DFT (PBEsol) gives K$_4$Pd$_2$Se$_3$Te in No. 8 (remark: doubtful) a harmonic average of the effective mass of holes over crystal directions of 1.822 m0.
DFT (r2SCAN) gives CaS$_2$Sn$_2$SrTe$_2$ in No. 10 an electron effective mass m* of 0.29 m0.
DFT (r2SCAN) gives ordered Mg$_{0.5}$Zn$_{0.5}$Cu in No. 123 a N(E) within ~0.2 eV of E$_F$ of 0.252 states/eV per atom, an isotropically averaged Drude plasma energy of 8.987 eV, an in-plane Drude plasma frequency of 8.960 eV, a Drude plasma frequency for light polarized along c of 9.041 eV, an orientationally averaged ρλ figure of merit of 7.824 10⁻¹⁶ Ω m² and a ρ$_{0λ}$ within the basal plane of 7.771 10⁻¹⁶ Ω m².
DFT (PBEsol) predicts that scheelite-type hafnium silicate (biaxially strained by -2.4% in the (110) plane) (remark: without LO-TO splitting) has a highest-frequency Γ mode without LO–TO splitting of 917 cm-1. In experiments on unstrained HfSiO4 (I41/amd), the highest zone-centre phonon is 1018 cm⁻¹ (Raman spectroscopy).
hybrid DFT (HSE06) gives ordered RbCl$_{0.5}$Br$_{0.5}$ in No. 123 a volume per atom of 39.8 Å³/atom.
HSEsol+SOC predicts that NiTi$_2$W in No. 225 (uniaxial strain ε = +1% along [001]) has a volume per atom of 14.2 Å³/atom.
rVV10 gives Mo$_2$S$_2$Se$_4$W in No. 8 (uniaxial strain ε = -1.2% along [010]) a lowest optical phonon frequency at Γ (imaginary shown as negative) of 89.45 cm-1.
PET-OMAD-S (machine-learned potential) predicts that AuAgCu in I4mm has a volume per atom of 15.0 Å³/atom.